Compound	Space group	Case	experiment	Method	Remark	Result
monoclinic Ti7PdSi8	Pm	-	-	PBEsol	-	density 4.767 g/cm³; mean distance to the nearest neighbour 2.461 Å; lattice constant a 6.427 Å; lattice constant b 3.641 Å; lattice constant c 9.917 Å; β of the conventional cell 90.04 °
YSc2AlN4	Cm	-	-	PBEsol	-	density 4.816 g/cm³; mean distance to the nearest neighbour 2.189 Å; lattice constant a 20.69 Å; lattice constant b 3.173 Å; lattice constant c 5.526 Å; β of the conventional cell 95.30 °
monoclinic Au4InSb	C2	-	-	PBEsol	-	density 13.83 g/cm³; mean distance to the nearest neighbour 2.843 Å; lattice constant a 8.553 Å; lattice constant b 4.953 Å; lattice constant c 6.370 Å; β of the conventional cell 114.2 °
Hf2CS MAX phase	-	-	a = 3.36, c = 11.99 Å (MAX phase)	PBEsol	-	density 11.44 g/cm³; mean distance to the nearest neighbour 2.368 Å; lattice constant a 3.351 Å; lattice constant c 11.97 Å; mean distance from the Hf site to its 3 nearest neighbours 2.279 Å
cubic MgZnIn4O8	F-43m	-	-	PBEsol	-	density 6.331 g/cm³; mean distance to the nearest neighbour 2.067 Å; lattice constant a 8.922 Å; mean distance from the In site to its 6 nearest neighbours 2.178 Å
trigonal Sn4ZrGe3	P3m1	-	-	PBE	-	density 5.197 g/cm³; mean distance to the nearest neighbour 2.689 Å; lattice constant a 4.396 Å; lattice constant c 14.97 Å; mean distance from the Zr site to its 4 nearest neighbours 2.814 Å
rhombohedral ordered Sc0.5Al0.5N	R-3m	-	-	LDA	-	density 4.348 g/cm³; mean distance to the nearest neighbour 2.096 Å; lattice constant a 3.011 Å; lattice constant c 14.59 Å; mean distance from the Al site to its 6 nearest neighbours 2.068 Å
trigonal Ba3ZrNb2O9	P-3m1	-	-	PBEsol	-	density 6.653 g/cm³; mean distance to the nearest neighbour 2.208 Å; lattice constant a 5.810 Å; lattice constant c 7.112 Å; mean distance from the Nb site to its 6 nearest neighbours 2.031 Å
cubic AlN	Pa-3	-	AlN (phase not stated): density 3.26 g/cm³ (298 K, hexagonal)	LDA	-	density 3.469 g/cm³; mean distance to the nearest neighbour 1.821 Å; lattice constant a 5.394 Å; shortest distance from Al to another atom 1.821 Å
orthorhombic ordered In0.5Ga0.5N	Ima2	-	-	PBE	-	density 6.363 g/cm³; mean distance to the nearest neighbour 2.023 Å; lattice constant a 6.795 Å; lattice constant b 6.811 Å; lattice constant c 9.589 Å
rhombohedral CuAuReCl6	R3	-	-	rev-vdW-DF2	-	density 5.454 g/cm³; mean distance to the nearest neighbour 2.333 Å; lattice constant a 6.331 Å; lattice constant c 17.35 Å; mean distance from the Cu site to its 3 nearest neighbours 2.266 Å
hexagonal Na3As	P6_3/mmc	-	density 2.328 g/cm³ (hexagonal), a = 5.098, c = 9 Å (AsNa3 type (hP8))	PBEsol	-	density 2.411 g/cm³; mean distance to the nearest neighbour 2.941 Å; lattice constant a 5.046 Å; lattice constant c 8.991 Å; mean distance from the Na site to its first shell of neighbours 3.209 Å
Sn2NS	P4/mmm	-	-	PBE	-	density 5.981 g/cm³; mean distance to the nearest neighbour 2.698 Å; lattice constant a 3.816 Å; lattice constant c 5.404 Å; mean distance from the Sn site to its 6 nearest neighbours 2.700 Å
tetragonal Hf3GeO8	P-4m2	-	-	PBEsol	-	density 9.576 g/cm³; mean distance to the nearest neighbour 1.998 Å; lattice constant a 3.496 Å; lattice constant c 10.44 Å; mean distance from the Ge site to its 4 nearest neighbours 1.961 Å
Ga3AlP2Sb2	Fmm2	-	-	PBE	-	density 4.468 g/cm³; mean distance to the nearest neighbour 2.491 Å; lattice constant a 8.274 Å; lattice constant b 8.276 Å; lattice constant c 23.52 Å
orthorhombic ordered AlSb0.75P0.25	Amm2	Ima2 site ordering	-	PBEsol	-	density 3.891 g/cm³; mean distance to the nearest neighbour 2.528 Å; lattice constant a 4.232 Å; lattice constant b 8.481 Å; lattice constant c 11.99 Å
hexagonal GeHfO4	P-6m2	-	-	r²SCAN	-	density 3.467 g/cm³; mean distance to the nearest neighbour 1.779 Å; lattice constant a 5.994 Å; lattice constant c 9.701 Å; mean distance from the Hf site to its 4 nearest neighbours 1.931 Å
hexagonal HfSiC2	P6_3mc	-	-	PBE	-	density 7.169 g/cm³; mean distance to the nearest neighbour 1.981 Å; lattice constant a 3.317 Å; lattice constant c 11.21 Å; mean distance from the Hf site to its 4 nearest neighbours 2.143 Å
orthorhombic CdHgZnSe3	C222_1	-	-	PBEsol	-	density 6.449 g/cm³; mean distance to the nearest neighbour 2.550 Å; lattice constant a 5.923 Å; lattice constant b 18.05 Å; lattice constant c 5.927 Å
thiospinel CoNi2S4	Fd-3m	+2% biaxial strain in the (100) plane	-	PBE	-	density 4.776 g/cm³; mean distance to the nearest neighbour 2.196 Å; shortest distance from Co to its first shell of neighbours 2.150 Å; longest distance from Co to its first shell of neighbours 2.162 Å; strain normal to the (100) plane -1.868 %
CdMg4S5	R3m	-	-	PBEsol	-	density 2.673 g/cm³; mean distance to the nearest neighbour 2.453 Å; lattice constant a 4.036 Å; lattice constant c 48.89 Å; mean distance from the Mg site to its 4 nearest neighbours 2.451 Å
tetragonal In2NSb	P-4m2	-	-	PBEsol	-	density 6.416 g/cm³; mean distance to the nearest neighbour 2.376 Å; lattice constant a 3.887 Å; lattice constant c 6.258 Å; mean distance from the Sb site to its 4 nearest neighbours 2.817 Å
double perovskite Ba2CoWO6	-	-	a = 8.106 Å (cubic double perovskite, rock-salt ordered, 300 K, neutron powder diffraction)	PBEsol	-	density 7.895 g/cm³; mean distance to the nearest neighbour 2.131 Å; lattice constant a 8.021 Å; mean distance from the Co site to its 6 nearest neighbours 2.073 Å
monoclinic ZrSi5N8	Pm	-	-	PBE	-	density 3.489 g/cm³; mean distance to the nearest neighbour 1.762 Å; lattice constant a 7.831 Å; lattice constant b 3.005 Å; lattice constant c 7.881 Å; β of the conventional cell 118.1 °
tetragonal RbBr2Cl	P4/mmm	-	-	PBEsol	-	density 2.796 g/cm³; mean distance to the nearest neighbour 2.704 Å; lattice constant a 4.556 Å; lattice constant c 8.032 Å; mean distance from the Rb site to its 4 nearest neighbours 3.222 Å
Ga2PAs	R3m	-	-	PBEsol	-	density 4.770 g/cm³; mean distance to the nearest neighbour 2.385 Å; lattice constant a 3.923 Å; lattice constant c 38.44 Å; mean distance from the Ga site to its 4 nearest neighbours 2.403 Å
trigonal Ge2SbBiTe5	P3m1	-	-	rVV10	-	density 6.335 g/cm³; mean distance to the nearest neighbour 3.015 Å; lattice constant a 4.361 Å; lattice constant c 35.46 Å; mean distance from the Bi site to its 3 nearest neighbours 3.084 Å
orthorhombic Fe3Co4Mn5	Pmmm	-	-	PBE	doubtful	density 8.621 g/cm³; mean distance to the nearest neighbour 2.478 Å; lattice constant a 3.525 Å; lattice constant b 3.526 Å; lattice constant c 10.50 Å; mean distance from the Mn site to its 12 nearest neighbours 2.488 Å
tetragonal PtCoGeSi	P4mm	-	-	PBEsol	-	density 10.97 g/cm³; mean distance to the nearest neighbour 2.364 Å; lattice constant a 3.288 Å; lattice constant c 4.967 Å; mean distance from the Co site to its 6 nearest neighbours 2.454 Å
trigonal CdMnSe2	P-3m1	-	-	PBE	not the ground state	density 6.106 g/cm³; mean distance to the nearest neighbour 2.776 Å; lattice constant a 3.960 Å; lattice constant c 6.514 Å; mean distance from the Se site to its 6 nearest neighbours 2.808 Å
L12 LuAl3	-	under biaxial strain of +1% in the (001) plane	-	PBEsol	-	density 5.800 g/cm³; mean distance to the nearest neighbour 2.951 Å; shortest distance from Lu to its first shell of neighbours 2.951 Å; longest distance from Lu to its first shell of neighbours 2.974 Å; strain normal to the (001) plane -0.555 %
tetragonal FeMn3PtNi3	P-4m2	-	-	PBEsol	-	density 10.29 g/cm³; mean distance to the nearest neighbour 2.515 Å; lattice constant a 3.600 Å; lattice constant c 7.369 Å; mean distance from the Mn site to its 12 nearest neighbours 2.582 Å